DFT results

TeBr2 [#136] (at 1 GPa) was studied in PET-OMAD-S+D3(BJ) (machine-learned potential), where its average volume per atom equals 30.8 Å^3/atom.
Within PBEsol+D3, wurtzite ZnSe [#186] (+1.2% biaxial strain in the (10-10) plane) (remark: without LO-TO splitting) is found to have a highest Γ-point phonon frequency of 236 cm^-1. In the lab, unstrained ZnSe (zincblende, F-43m) shows a highest zone-centre phonon of 207 cm⁻¹ (Raman scattering).
Within LDA, NiCoC2O6 [#148] is found to have a calculated density of 4.663 g/cm^3, a ⟨d_NN⟩ of 1.435 angstrom, a cell length a of 4.545 angstrom, a unit-cell parameter c of 14.19 angstrom and a mean distance d_avg of the 6 nearest atoms from the Ni site of 2.019 angstrom.
BaTiO3 [Amm2] (+1.2% biaxial strain in the (100) plane) was studied in revPBE, where its average volume per atom equals 14.1 Å^3/atom. In the lab, unstrained BaTiO3 (Amm2) shows a volume of 12.87 Å³/atom (diffraction).
B2 CsBr was studied in PBE+D3(BJ), where its orientationally averaged electronic relative permittivity ε_r,∞ equals 2.929, its directionally averaged long-wavelength refractive index equals 1.712 and its birefringence Δn (n_e − n_o) equals 0.000. Measurements on CsBr (Pm-3m) find an electronic permittivity of 2.8 (CsCl type, infrared reflectivity oscillator fit) and a refractive index of 1.6984.
Within PBE, Na3TaNb2O9 [#164] (+3% biaxial strain in the (0001) plane, other dimensions held) is found to have a ⟨d_NN⟩ of 2.186 angstrom, a smallest first-neighbour distance of oxygen of 2.024 angstrom and a maximum first-shell bond length around oxygen of 2.029 angstrom.
SnGe8Si [#8] was studied in PBEsol, where its lowest ω_opt(Γ) (< 0 if imaginary) equals 50.05 cm^-1.
BaCaHf2O6 [#121] was studied in r2SCAN+rVV10, where its effective mass of electrons equals 0.83 mₑ.
In2GeSiO7 [#8] was studied in GW (G₀W₀@PBE), where its calculated energy band gap equals 4.00 eV.
Within PBEsol, Sc2AlGaN4 [#2] (P-1 order with 60% unlike pairs) (remark: doubtful: it includes the strain energy of another functional's geometry) is found to have an E_f of -1.34 eV/atom.
Within PBEsol, antiperovskite Ca3NSb is found to have an average volume per atom of 22.2 Å^3/atom. In experiments on it, the volume is 22.87 Å³/atom (diffraction).
Within PBE, Co2TaGe2 [#57] is found to have a calculated E_g sampled on the k-grid (possibly larger than the full-zone gap, set to 0 when less than 0.1 eV) of 0.00 eV.
Within LDA, SrAlGeH [P3m1] is found to have an effective mass of electrons of 0.22 mₑ.
Within r2SCAN+D4, α-Bi2SeO5 [Aem2] (remark: doubtful) is found to have an effective mass of electrons of 0.75 mₑ.
Ga2NP [#187] was studied in PBE+D3(BJ), where its E_f equals 0.36 eV/atom.
Zn2SbI [#187] (at 0.5 GPa) was studied in PBEsol, where its DOS at the Fermi level equals 0.324 states/eV per atom and its mean Fermi speed equals 7.168 10⁵ m/s.
Within WC, Ba2ZrTiO6 [#225] (+1.5% biaxial strain in the (001) plane) is found to have a calculated energy band gap of 2.22 eV. Experimentally, unstrained Ba2ZrTiO6 (alloy, Pm-3m) has a band gap of 3.3 eV (diffuse reflectance).
PbCO4 [P4/nbm] was studied in PBE (remark: doubtful: the average over energy may be far from the value at the Fermi level itself, and can even change the other way), where its density of states N(E) averaged over approximately E_F ± 0.4 eV equals 0.683 states/eV per atom.
Within r2SCAN, HfN [P63/mmc] (+3.6% uniaxial strain along [0001], other dimensions held) (remark: doubtful) is found to have a mean Fermi speed of 5.112 10⁵ m/s.
Within PBEsol, Fe2PtNi [#47] (+0.8% biaxial strain in the (010) plane) is found to have an average volume per atom of 12.2 Å^3/atom.
Mg3Zn5Te8 [#6] was studied in PW91 (remark: doubtful: it includes the strain energy of another functional's geometry), where its E_f equals -0.62 eV/atom.
Within rSCAN, La2MnVO6 [P4/mmm] is found to have a calculated energy band gap of 0.00 eV.
Within PBE, 2H-CuGaO2 [#194] is found to have a lowest ω_opt(Γ) (< 0 if imaginary) of 44.30 cm^-1.
Within PBE, LiTaO3 [#127] (remark: doubtful: it includes the strain energy of another functional's geometry) is found to have an E_f of -2.72 eV/atom. Measurements on LiTaO3 (rhombohedral, R3c) find a formation enthalpy of -1416 kJ/mol (powder, 298 K, oxide melt solution calorimetry with thermochemical cycle).